Calculated properties

monoclinic hafnia was studied in DFT (r2SCAN), where its volume equals 11.5 Å^3/atom. Experiment gives HfO2 (P21/c) a volume of 11.53 Å³/atom (diffraction).
Within DFT (r2SCAN), GaInY<sub>2</sub>N<sub>4</sub> [P4/mmm, #123] (remark: doubtful) is found to have an average DOS within approximately ±0.2 eV of the Fermi level of 0.029 states/eV per atom.